At the rev-vdW-DF2 level, PbSnCl4 in R-3m, rhombohedral shows an elastic constant C33 of 16.13 GPa, an elastic constant C44 of 9.60 GPa and a Poisson's ratio (Hill average) of 0.318.

As measured, SnO2 (P42/mnm) has a C33 of 449.6 GPa (cassiterite (rutile structure), 298 K), a C44 of 103.7 GPa (single crystal), a Poisson's ratio of 0.294 (rutile, 298 K, Hill average from single-crystal constants, ultrasonic pulse), a longitudinal speed of sound of 7.02 km/s (rutile), a transverse speed of sound of 3.75 km/s (polycrystal, ultrasonic) and a Debye temperature of 555 K (single crystal, from elastic constants, from ultrasonic elastic constants). According to GGA-PBE, rutile SnO2 in P42/mnm has an elastic constant C33 of 377.5 GPa, an elastic constant C44 of 84.84 GPa, a Poisson's ratio (Hill average) of 0.290, a longitudinal speed of sound in a polycrystal of 6.564 km/s, a transverse speed of sound in a polycrystal of 3.568 km/s and an elastic Debye temperature of 509.4 K.

At the r²SCAN level, GeSi2C3 in P63mc (on the lattice of SnSi2C3) shows an elastic constant C33 of 377.0 GPa, an elastic constant C44 of 140.2 GPa, a Poisson's ratio (Hill average) of 0.064, a longitudinal speed of sound in a polycrystal of 9.545 km/s, a transverse speed of sound in a polycrystal of 6.515 km/s and an elastic Debye temperature of 919.1 K.

Experimentally, GaS (P63/mmc) has a C33 of 36 GPa (295 K, ultrasound) and a C44 of 12 GPa (single crystal). According to rev-vdW-DF2, beta-GaS has an elastic constant C33 of 40.04 GPa, an elastic constant C44 of 9.42 GPa and a Poisson's ratio (Hill average) of 0.246.

At the GGA-PBEsol level, YSc2InN4 in P4/mmm, tetragonal shows an elastic constant C33 of 348.2 GPa and an elastic constant C44 of 134.6 GPa.

At the GGA-PBEsol level, θ-TaN in P-6m2 shows an elastic constant C33 of 858.5 GPa and an elastic constant C44 of 255.3 GPa.

At the GGA-PBE level, Bi2O2Se in I4/mmm shows an elastic constant C33 of 112.8 GPa and an elastic constant C44 of 11.04 GPa.

At the GFN1-xTB (tight binding) level, TaSi3C4 in P3m1 shows an elastic constant C33 of 369.0 GPa, an elastic constant C44 of 51.38 GPa, a Poisson's ratio (Hill average) of 0.308, a longitudinal speed of sound in a polycrystal of 7.217 km/s, a transverse speed of sound in a polycrystal of 3.803 km/s and an elastic Debye temperature of 554.0 K.

According to GGA-PBE, CsTlTiH6 in P3m1 has an elastic constant C33 of 11.91 GPa, an elastic constant C44 of 8.80 GPa, a Poisson's ratio (Hill average) of 0.232, a longitudinal speed of sound in a polycrystal of 2.275 km/s, a transverse speed of sound in a polycrystal of 1.344 km/s and an elastic Debye temperature of 172.5 K.

At the GFN1-xTB (tight binding) level, NbMoS2Se2 in P-6m2, hexagonal shows an elastic constant C33 of 102.5 GPa and an elastic constant C44 of 3.65 GPa.

In experiments on SiC (P63mc), the C33 is 553 GPa (6H), the C44 is 168 GPa (6H, 300 K, ultrasonic resonance), the Poisson's ratio is 0.16 (α (mainly 6H), ceramic, pressureless sintered with B, residual graphite, density 3.163 g/cm3, ultrasonic wave speeds), the Vickers hardness is 25 GPa (6H, approximate value, substrate in annealed joint) and the longitudinal speed of sound is 13260 m/s, or 13.26 km/s (6H, 300 K). In experiments on SiC (phase not stated), the transverse speed of sound is 7.27 km/s. At the revPBE level, 6H-SiC in P63mc, hexagonal shows an elastic constant C33 of 530.8 GPa, an elastic constant C44 of 161.3 GPa, a Poisson's ratio (Hill average) of 0.158, a Vickers hardness (empirical estimate) of 28.18 GPa, a longitudinal speed of sound in a polycrystal of 12.14 km/s and a transverse speed of sound in a polycrystal of 7.738 km/s.

At the GGA-PBE level, NaCuCl2 in P4/mmm, tetragonal shows an elastic constant C33 of 54.91 GPa and an elastic constant C44 of 14.16 GPa.

Experimentally, Se (P3121) has a C33 of 74.1 GPa, a C44 of 14.9 GPa (hexagonal, single crystal, 300 K), a Poisson's ratio of 0.27 (from measured elastic constants, ultrasonic), a longitudinal speed of sound of 3350 m/s (293 K) and a Debye temperature of 152 K (calorimetric, low-temperature limit). Experimentally, Se (amorphous) has a transverse speed of sound of 0.96 km/s (290 K). At the GGA-PBE level, t-Se (remark: doubtful: it relaxed to a cell whose proportions differ from the given one's by over 8%) shows an elastic constant C33 of 84.28 GPa, an elastic constant C44 of 30.77 GPa, a Poisson's ratio (Hill average) of 0.240, a longitudinal speed of sound in a polycrystal of 3.015 km/s, a transverse speed of sound in a polycrystal of 1.763 km/s and an elastic Debye temperature of 195.6 K.

In experiments on AgGaS2 (I-42d), the C33 is 75.8 GPa (chalcopyrite, Brillouin scattering), the C44 is 24.9 GPa (average of published measurements), the Poisson's ratio is 0.37 and the Debye temperature is 255 K (single crystal). According to GGA-PBEsol, tetragonal AgGaS2 has an elastic constant C33 of 85.53 GPa, an elastic constant C44 of 26.95 GPa, a Poisson's ratio (Hill average) of 0.363, a longitudinal speed of sound in a polycrystal of 4.608 km/s, a transverse speed of sound in a polycrystal of 2.137 km/s and an elastic Debye temperature of 260.1 K.

According to GGA-PBE, MgCd3S2Te2 in P3m1, trigonal has an elastic constant C33 of 71.98 GPa, an elastic constant C44 of 12.82 GPa, a Poisson's ratio (Hill average) of 0.341, a longitudinal speed of sound in a polycrystal of 3.630 km/s, a transverse speed of sound in a polycrystal of 1.782 km/s and an elastic Debye temperature of 191.5 K.

At the GGA-PBEsol level, YAlAs2 in P4/mmm, tetragonal shows an elastic constant C33 of 157.6 GPa, an elastic constant C44 of 20.17 GPa, a Poisson's ratio (Hill average) of 0.285, a longitudinal speed of sound in a polycrystal of 5.073 km/s, a transverse speed of sound in a polycrystal of 2.781 km/s and an elastic Debye temperature of 330.6 K.

At the GGA-PBEsol level, MgSnAs2 in I-42d (on the lattice of MgGeAs2) shows an elastic constant C33 of 79.73 GPa, an elastic constant C44 of 28.12 GPa, a Poisson's ratio (Hill average) of 0.403, a longitudinal speed of sound in a polycrystal of 4.520 km/s, a transverse speed of sound in a polycrystal of 1.820 km/s and an elastic Debye temperature of 210.8 K.

At the GGA-PBE level, ZrHfC2 in P4/mmm, tetragonal (on the lattice of ZrTiC2) shows an elastic constant C33 of 701.9 GPa, an elastic constant C44 of 174.0 GPa, a Poisson's ratio (Hill average) of 0.235, a longitudinal speed of sound in a polycrystal of 7.595 km/s, a transverse speed of sound in a polycrystal of 4.469 km/s and an elastic Debye temperature of 648.9 K.

According to DFT-LDA, BaCaHf2O6 in P4/mmm, tetragonal has an elastic constant C33 of 395.5 GPa, an elastic constant C44 of 62.37 GPa, a Poisson's ratio (Hill average) of 0.281, a longitudinal speed of sound in a polycrystal of 6.392 km/s, a transverse speed of sound in a polycrystal of 3.531 km/s and an elastic Debye temperature of 491.3 K.

According to GGA-PBEsol, CdZnTe2 in P3m1, trigonal has an elastic constant C33 of 86.08 GPa, an elastic constant C44 of 14.10 GPa, a Poisson's ratio (Hill average) of 0.328, a longitudinal speed of sound in a polycrystal of 3.407 km/s, a transverse speed of sound in a polycrystal of 1.723 km/s and an elastic Debye temperature of 182.9 K.

At the PBE+D3(BJ) level, InTe in P63/mmc, hexagonal shows an elastic constant C33 of 35.25 GPa, an elastic constant C44 of 8.83 GPa and a Poisson's ratio (Hill average) of 0.265.

At the GGA-PBEsol level, GaAlAs2 in P-4m2, tetragonal (on the lattice of GaAlP2) shows an elastic constant C33 of 150.1 GPa and an elastic constant C44 of 55.45 GPa.

At the GGA-PBE level, LiGaS2 in P3m1, trigonal shows an elastic constant C33 of 53.68 GPa and an elastic constant C44 of 12.05 GPa.

According to GGA-PBE, CuAu-ordered Ga2PAs in P-4m2 has an elastic constant C33 of 112.0 GPa, an elastic constant C44 of 57.35 GPa, a Poisson's ratio (Hill average) of 0.226, a Vickers hardness (empirical estimate) of 6.936 GPa, a longitudinal speed of sound in a polycrystal of 5.324 km/s and a transverse speed of sound in a polycrystal of 3.167 km/s.